DFT results

crystal; symmetry; case; lab value; functional; remark; result
cubic ReO3; -; uniaxial strain ∥ [110]: -2.25%, transverse dimensions constant; -; GGA-PBEsol; doubtful; density of states within about 0.2 eV of the Fermi level 0.211 states/eV per atom
NaCl-type SnAs; -; -; -; GGA-PBEsol; -; "density of states within about 0.2 eV of the Fermi level 0.311 states/eV per atom; mean Fermi velocity 15.12 10⁵ m/s; Drude plasma energy (mean over directions) 8.870 eV; resistivity times mean free path, ρλ (mean over directions) 9.389 10⁻¹⁶ Ω m²"
hexagonal WC; -; -; -; LDA; -; density of states within about 0.2 eV of the Fermi level 0.149 states/eV per atom
cubic Mg2Si; -; [001] axis strained uniaxially by -1.5%; unstrained Mg2Si (antifluorite, Fm-3m): band gap 0.77 eV (0 K); HSE03; doubtful: the step to a band edge, which was taken from another method's bands, may not hold here; calculated band gap 0.34 eV
cubic perovskite CsCaF3; -; -; -; GGA-PBEsol; doubtful; hole mass (harmonic mean over directions) 3.429 m_e
TiV2CN2; P-6m2; on the lattice of TiW2CN2; -; HSE; -; calculated band gap 0.00 eV
Lu2VPO8; I-4m2; -; -; r²SCAN; doubtful: it includes the strain energy of another functional's geometry; formation energy -3.27 eV/atom
cubic CeO2; -; (001) plane strained biaxially by +0.75%; -; MS2; doubtful; hole mass (harmonic mean over directions) 1.425 m_e
TiTaRuAl; P4mm; -; -; r²SCAN; -; elastic Debye temperature 345.8 K
zinc-blende InP; F-43m; +0.75% uniaxial strain along [001]; "unstrained InP (F-43m): thermal conductivity 67 W/(m K) (298 K); unstrained InP (zincblende, F-43m): thermal conductivity 68 W/(m K) (298 K), thermal conductivity 70 W/(m K) (298 K)"; PET-MAD-S 1.6 (machine-learned potential); -; "mean lattice thermal conductivity at 300 K 72.80 W/(m K); lattice thermal conductivity across the c axis at 300 K 71.69 W/(m K); lattice thermal conductivity along the c axis at 300 K 75.00 W/(m K); mean lattice thermal conductivity at 300 K with a single isotope of each element 73.50 W/(m K)"
V2TaNbC4; P4/mmm; -; -; GGA-PBEsol; -; volume 10.0 Å³/atom
CaSiO3; R-3c; -; CaSiO3 (phase not stated): density 2.92 g/cm³; GGA-PBEsol; -; "density 2.833 g/cm³; mean distance to the nearest neighbour 1.737 Å; lattice constant a 5.401 Å; lattice constant c 16.17 Å; mean distance from the Si site to its 3 nearest neighbours 1.586 Å"
Al; Fm-3m; -; plasma energy 14.98 eV, product of resistivity and mean free path 7.6 10⁻¹⁶ Ω m² (single crystal, by Fuchs' model, residual resistivity against thickness); GGA-PBEsol; -; "density of states within about 0.4 eV of the Fermi level 0.400 states/eV per atom; Drude plasma energy (mean over directions) 12.45 eV; resistivity times mean free path, ρλ (mean over directions) 5.007 10⁻¹⁶ Ω m²"
Ti2CuAl; P4/mmm; -; -; PET-OMat-S (machine-learned potential); -; lowest optical phonon at the zone centre (negative if imaginary) 151.2 cm⁻¹
wurtzite AlN; P63mc; [11-20] axis strained uniaxially by -0.75%; unstrained AlN (wurtzite, P63mc): band gap 6.23 eV (direct); GW (G0W0@PBEsol); -; calculated band gap 5.82 eV
BaAlGe; I41md; -; -; PET-OMat-S (machine-learned potential); -; volume 28.5 Å³/atom
wurtzite ZnS; -; -; "C33 138 GPa (single crystal, ultrasonic), C44 28 GPa (single crystal, ultrasonic), Poisson's ratio 0.31 (single crystal); ZnS (phase not stated): Debye temperature 336 K; ZnS (sphalerite, F-43m): longitudinal speed of sound 5.36 km/s, transverse speed of sound 2.56 km/s (mean value for mineral)"; GGA-PBEsol; -; "elastic constant C33 150.5 GPa; elastic constant C44 28.49 GPa; Poisson's ratio (Hill average) 0.312; longitudinal speed of sound in a polycrystal 5.437 km/s; transverse speed of sound in a polycrystal 2.844 km/s; elastic Debye temperature 353.5 K"
Au2InSn; P-6m2; same cell size and shape as Au2AgSn; -; r²SCAN; -; phonon-limited resistivity at 300 K 10.8 μΩ cm
rocksalt SrTe; -; [001] axis strained uniaxially by -1%; -; PET-MAD-S 1.6+D3(BJ) (machine-learned potential); -; volume 36.4 Å³/atom
CdPbS2; P-4m2; -; -; HSE06@PBE; -; calculated band gap 1.75 eV
ScGaN2; R-3m; -; -; SevenNet-l3i5 (machine-learned potential); -; volume 10.7 Å³/atom
GaAl2N3; I4/mmm; -; -; GGA-PBEsol; -; mean electron effective mass 0.45 m_e
CaNiF3; Pm-3m; -; -; GGA-PBEsol; -; volume 13.2 Å³/atom
MoSiAs; P4/nmm; -; -; GGA-PBE; -; "density of states within about 0.2 eV of the Fermi level 0.602 states/eV per atom; shear modulus (Hill average) 83.58 GPa; Young's modulus (Hill average) 213.6 GPa; elastic constant C11 233.6 GPa; elastic constant C12 137.0 GPa; elastic constant C13 107.1 GPa"